At the HSE06+D3(BJ) level, monoclinic As2S3 in C2/m (cell parameters taken from As2Se3) shows a calculated smallest direct gap of 1.370 eV. In experiments on unstrained As2S3 (phase not stated), the smallest direct gap is 2.9 eV (single crystal, optical absorption and reflectivity).
At the HSE level, BaMgCO3F2 in P63/m shows a calculated smallest direct gap of 7.867 eV.
At the DD-r2SCANH level, chalcostibite CuS2Sb (under biaxial strain of -2.4% in the (001) plane) shows a calculated smallest direct gap of 1.730 eV. Experimentally, unstrained CuS2Sb (orthorhombic chalcostibite, Pnma) has a smallest direct gap of 1.41 eV (powder, UV-VIS-NIR diffuse reflectance).
According to LMBJ, In4AlGaP2As4 in Cm (+1.5% biaxial strain in the (001) plane, other dimensions held) has a calculated smallest direct gap of 0.814 eV.
At the HSE level, tetragonal ordered K0.5Na1.5PtH2 in P-4m2 shows a calculated smallest direct gap of 2.093 eV.
According to HSE, tetragonal CuNa2O2Rb in I4/mmm has a calculated smallest direct gap of 3.883 eV.
According to GGA-PBEsol, CuZn2GaTe4 in I-42m has a calculated smallest direct gap of 0.699 eV.
According to GGA-PBEsol, MgMoN2 in P63/mmc (+4.5% shear strain between [0001] and [11-20]) has a calculated smallest direct gap of 1.595 eV.
At the DD-RSH-CAM level, tetragonal InO2SY in P4mm shows a calculated smallest direct gap of 3.917 eV.
At the PBEsol0 level, trigonal GaIn2N3 in P-3m1 shows a calculated smallest direct gap of 2.335 eV.
According to DD-r2SCANH, SnGe3Si2N8 in R-3m has a calculated smallest direct gap of 3.018 eV.
According to MN12-SX, hexagonal Sb3YZn3 in P6_3/mmc has a calculated smallest direct gap of 0.606 eV.
At the vdW-DF-C09 level, InGaZnO4 in R3m (+2% biaxial strain in the (0001) plane, other dimensions held) shows a calculated smallest direct gap of 1.035 eV. As measured, unstrained InGaZnO4 (R-3m) has a band gap of 3.5 eV (single crystal).
According to GGA-PBEsol, orthorhombic O4SnSr2 in Pbam (cell parameters taken from Ca2SnO4) has a calculated smallest direct gap of 3.100 eV. In experiments on unstrained O4SnSr2 (Cmce), the optical gap is 4.6 eV (roughly, at an unstated temperature, by optical absorption).
At the M08-SO level, LiTiRuBi in F-43m (on the lattice of LiTiRuSb) shows a calculated smallest direct gap of 4.356 eV.
At the GW (G0W0@r2SCAN) level, rhombohedral Ca2In4O7S in R3m shows a calculated smallest direct gap of 3.021 eV.
According to DD-r2SCANH, SiH3I in Pmn21 has a calculated smallest direct gap of 6.561 eV.
At the revPBE0 level, SnSiS4 in I-4 shows a calculated smallest direct gap of 4.235 eV.
At the DD-PBE0 level, orthorhombic KSe in Immm shows a calculated smallest direct gap of 3.370 eV.
According to r2SCAN0, gamma′-GaSe (under an applied pressure of 1 GPa) has a calculated smallest direct gap of 2.554 eV. Experiment gives GaSe (phase not stated) at ambient pressure a smallest direct gap of 2.0 eV (single crystal, 298 K, E0 reflection peak at zone centre, same for both polarizations).
At the B3LYP level, cubic ordered Sc0.75Al0.25N in Pm-3m (-0.75% strain applied along the [001] axis) shows a calculated smallest direct gap of 1.875 eV.
At the HISS level, orthorhombic Hg2MgSSe2 in Cmc2_1 shows a calculated smallest direct gap of 1.666 eV and a hole mass (harmonic mean over directions) of 0.352 m_e.
According to evGW0@r2SCAN, trigonal ordered In0.25Ga0.5Al0.25Sb in P3m1 has a calculated smallest direct gap of 0.733 eV.
According to r2SCAN+D3(BJ)+SOC, Sc2O3 in Pbcn (on the lattice of In2O3) has a calculated smallest direct gap of 4.041 eV. Experimentally, unstrained Sc2O3 (Ia-3) has a band gap of 5.7 eV.